DFT results

| Compound | Symmetry | System | Theory | Remark | Result | experiment |
|---|---|---|---|---|---|---|
| MnRu3 | Cmmm | in the unit cell of MnFe3 | GGA-PBE | - | mean density of states in a window of roughly ±0.2 eV centred on E_F 1.519 states/eV per atom; average Fermi velocity 3.310 10⁵ m/s; near-E_F spin polarization 15.95 %; largest local spin magnetic moment μ_spin 1.559 μ_B | - |
| Zr2MoN3 | Immm | at 12 GPa | PBE+SOC | - | mean density of states in a window of roughly ±0.2 eV centred on E_F 0.397 states/eV per atom | - |
| Ba3Al2Si2 | Immm | +3% biaxial strain in the (100) plane, other dimensions held | MS2 | - | mean density of states in a window of roughly ±0.2 eV centred on E_F 0.407 states/eV per atom | - |
| RuBC | P-6m2 | on the lattice of FeBC | GGA-PBE | - | mean density of states in a window of roughly ±0.2 eV centred on E_F 0.780 states/eV per atom; average Fermi velocity 3.932 10⁵ m/s | - |
| scandium monotelluride | P63mc | - | r²SCAN | - | mean density of states in a window of roughly ±0.2 eV centred on E_F 1.567 states/eV per atom; average Fermi velocity 1.657 10⁵ m/s | - |
| YTaPt2 | Amm2 | - | DFT-LDA | - | mean density of states in a window of roughly ±0.2 eV centred on E_F 0.596 states/eV per atom; average Fermi velocity 3.493 10⁵ m/s | - |
| Ta3Al5 | Pmmm | +2.4% biaxial strain in the (010) plane | LAK | - | mean density of states in a window of roughly ±0.2 eV centred on E_F 0.411 states/eV per atom | - |
| HfVSe2Te2 | - | sheet, on the lattice of HfTaSe2Te2 | GGA-PBE | - | mean density of states in a window of roughly ±0.2 eV centred on E_F 0.469 states/eV per atom; near-E_F spin polarization 67.31 %; largest local spin magnetic moment μ_spin 1.850 μ_B | - |
| Ni4GeSi3 | Pm | [100] axis strained by +1.5%, remaining dimensions unchanged | GGA-PBE | - | mean density of states in a window of roughly ±0.2 eV centred on E_F 0.306 states/eV per atom; energy relative to the unstrained structure 2.272 meV atom⁻¹; stress along the uniaxial loading direction (positive for tension) 3.886 GPa | - |
| LaCrGe3 | P63/mmc | +1.5% isotropic strain within the (10-10) plane | GGA-PBEsol | - | mean density of states in a window of roughly ±0.2 eV centred on E_F 0.376 states/eV per atom; near-E_F spin polarization -53.43 %; largest local spin magnetic moment μ_spin 1.389 μ_B; energy relative to the unstrained structure 5.277 meV atom⁻¹; ⟨σ_∥⟩ (tension positive) 3.108 GPa | unstrained LaCrGe3 (hexagonal BaNiO3-type, P63/mmc): ordered moment = 1.22 μB (for Cr, neutron diffraction) |
| GaYN2 | P4/mmm | - | LAK | doubtful: the average over energy may be far from the value at the Fermi level itself, and can even change the other way | mean density of states in a window of roughly ±0.2 eV centred on E_F 0.079 states/eV per atom | - |
| InAlTe3 | P63/mmc | - | revPBE+D3(BJ) | doubtful | mean density of states in a window of roughly ±0.2 eV centred on E_F 0.126 states/eV per atom | - |